## HfTeSe$_4$, sulfur on the selenium site (next to 2 Hf and 1 Te) in a sheet, 1 of 24 replaced
HISS results
E$_{vac}$ − E$_{CBM}$: 4.56 eV

## trigonal ScAl$_5$N$_6$ (space group P31m, #157), neutral vacant aluminum site (site 1 of 2), 36-atom supercell
CAM-B3LYP results
theoretical HOMO-LUMO gap: 4.398 eV
total spin moment m$_s$ of the cell: 3 Bohr magnetons
maximum local spin moment: 0.672 Bohr magnetons

## monoclinic Rb$_2$In$_2$SeS$_3$ (space group Pm, #6)
DFT-PBEsol results
theoretical band-gap energy: 1.48 eV

## rhombohedral ordered Hf$_{0.75}$Ti$_{0.25}$Te$_2$ (space group R$\bar{3}$m, #166)
rVV10 results
c$_{33}$: 37.83 GPa
c$_{44}$: 5.04 GPa
Poisson's ratio (Voigt–Reuss–Hill average): 0.304

## monoclinic ordered Cs$_{0.6}$Rb$_{0.4}$I (space group C2/m, #12), (100) facet, 22.9 Å thick film
HISS results
remark: doubtful: it includes the strain energy of another functional's geometry
surface energy σ: 0.21 J m⁻²

## trigonal MgI$_2$ (magnesium iodide) (space group P3m1, #156), two-dimensional structure, 4 ML
HSE06+D3 results
E$_{vac}$ − E$_{CBM}$: 2.56 eV

## trigonal GdLa$_2$O$_3$ (space group P$\bar{3}$m1, #164)
DFT-r2SCAN results
c$_{13}$: 104.8 GPa
c$_{33}$: 188.9 GPa
c$_{44}$: 90.33 GPa
maximum local spin moment: 6.926 Bohr magnetons
Poisson's ratio (Voigt–Reuss–Hill average): 0.272
longitudinal wave speed c$_L$ in a polycrystal: 5.287 km s⁻¹

## tetragonal La$_2$Pd$_4$As$_3$Te (space group P$\bar{4}$m2, #115)
PET-OMAD-S (machine-learned potential) results
remark: doubtful: it relaxed to a cell whose proportions differ from the given one's by over 8%
B$_0$: 108 GPa

## tetragonal BaZn$_2$AlSn (space group I4mm, #107), (100) facet, 11.5 Å thick film
HSE12+SOC results
electronic density of states near the Fermi level (within about 0.2 eV): 0.240 states/eV per atom

## MgHg2Te3 (space group Cc), (010) surface, 13.7 Å film
HISS results
theoretical smallest direct gap: 1.794 eV

## orthorhombic ordered Hf$_{0.5}$Ti$_{0.5}$Si$_2$ (space group F222, #22)
DFT-PBEsol results
B$_0$: 150 GPa

## Ag3TeSeS2F (space group Cm)
DFT-r2SCAN results
harmonic average of the effective mass of holes over crystal directions: 0.830 mₑ
median energy of optical transitions: 4.506 eV

## tetragonal La$_4$Ag$_3$Sn (space group I4/mmm, #139), (100) facet, 5.4 Å thick film
DFT-r2SCAN results
surface energy σ: 0.80 J m⁻²

## rhombohedral SrHfSb$_2$ (space group R$\bar{3}$m, #166)
DFT-r2SCAN results
electronic density of states near the Fermi level (within about 0.4 eV): 0.188 states/eV per atom

## tetragonal BaSr$_2$InO (space group P4/mmm, #123), neutral vacant oxygen site, 30-atom supercell
DFT-r2SCAN results
electronic density of states near the Fermi level (within about 0.4 eV): 0.705 states/eV per atom

## tetragonal Ga$_2$Te$_5$ (digallium pentatelluride) (space group I4/m, #87), sodium on the tellurium site (4-fold site), 1 of 20 replaced
DFT-HSE06 results
theoretical largest energy gap near the Fermi level: 1.581 eV
theoretical HOMO-LUMO gap: 0.000 eV
lab value: Ga2Te5 (I4/m): smallest direct gap = 1.36 eV (film, optical absorption corrected for scattering)

## cubic WGa$_4$ (space group Im$\bar{3}$m, #229), neutral antisite tungsten on the gallium sublattice, 25-atom supercell
DFT-r2SCAN results
average outward relaxation of the first-neighbor shell around the defect: 0.056 Å
maximum atomic displacement in the host lattice: 0.068 Å

## MoWVSnS8 (space group Cm)
r²SCAN+D3(BJ) results
ρ: 5.153 g/cc
mean nearest-neighbour distance: 2.416 Å
a: 25.06 Å
unit-cell parameter b: 3.268 Å
unit cell dimension c: 5.705 Å
β angle of the conventional unit cell: 103.1 deg

## hexagonal ordered GaTe$_{0.5}$S$_{0.5}$ (space group P6$_3$mc, #186)
rVV10 results
c$_{13}$: 12.69 GPa
c$_{33}$: 39.84 GPa
c$_{44}$: 7.36 GPa
Poisson's ratio (Voigt–Reuss–Hill average): 0.282

## monoclinic Hf$_4$NbS$_{10}$ (space group C2/m, #12)
PET-OMAD-S (machine-learned potential) results
remark: doubtful: it includes the strain energy of another functional's geometry
formation enthalpy: -1.48 eV per atom

## orthorhombic GaBN$_2$ (space group Amm2, #38)
LAK results
harmonic average of the effective mass of holes over crystal directions: 1.934 mₑ

## tetragonal MnFe$_2$Pt$_2$Ni (space group P4/mmm, #123), silver on the iron site (site 3 of 3), 1 of 16 replaced
DFT-r2SCAN results
remark: not the ground state
a: 3.917 Å
unit cell dimension c: 10.62 Å
avg. dopant–NN distance (12 neighbors): 2.766 Å
volume change per atom: 0.863 %

## trigonal Hf$_2$VS$_4$Se$_2$ (space group P$\bar{3}$m1, #164), neutral antisite hafnium on the vanadium sublattice, 36-site supercell, all Δμ = 0 relative to the elemental phases
DFT-r2SCAN results
remark: doubtful: it includes the strain energy of another functional's geometry
formation enthalpy: -2.04 eV

## monoclinic HgPb$_2$Br$_4$ (space group C2/m, #12), (001) facet, 7.2 Å thick film
r²SCAN+rVV10 results
surface energy σ: 0.26 J m⁻²

## monoclinic HfPt$_7$ (space group C2/m, #12), neutral interstitial nitrogen, 32-atom supercell, Pt-rich conditions
r²SCAN+D3(BJ)+SOC results
remark: doubtful: it includes the strain energy of another functional's geometry
formation enthalpy: 2.62 eV

## tetragonal RuAl$_2$ (space group I4/mmm, #139), (001) facet, 16.8 Å thick film
DFT (LDA) results
remark: doubtful: it includes the strain energy of another functional's geometry
surface energy σ: 1.81 J m⁻²

## ScW (space group P4/nmm), (001) surface, 22.5 Å film
DFT-r2SCAN results
mean nearest-neighbour distance: 2.781 Å
distance between the top and bottom atomic planes of the slab: 19.99 Å
shortest interatomic distance: 2.672 Å

## CdHg4ZnS6 (space group Cm), (010) surface, 12.2 Å film
r²SCAN+SOC results
ionization potential: 5.97 eV

## Sr2YCu3O6 (space group P4/mmm), (101) surface, 3.6 Å film
BEEF-vdW results
remark: doubtful: it includes the strain energy of another functional's geometry
surface energy σ: 0.76 J m⁻²

## tetragonal ZrTaC$_2$ (space group P4/nmm, #129), (100) facet, 6.4 Å thick film
vdW-DF-cx results
remark: doubtful
electronic density of states near the Fermi level (within about 0.2 eV): 0.511 states/eV per atom

## Mn4Co3Ni (space group P4/mmm), neutral Co-on-Mn antisite (next to 4 Co and 4 Ni), 32-atom cell
DFT-r2SCAN results
average outward relaxation of the first-neighbor shell around the defect: -0.054 Å
maximum atomic displacement in the host lattice: 0.072 Å

## W3VSe8 (space group P-6m2), Sb substituting for Se (site 3 of 4), 1 in 24
rev-vdW-DF2 results
a: 3.321 Å
unit cell dimension c: 25.88 Å
avg. dopant–NN distance (3 neighbors): 2.759 Å
volume change per atom: 0.021 %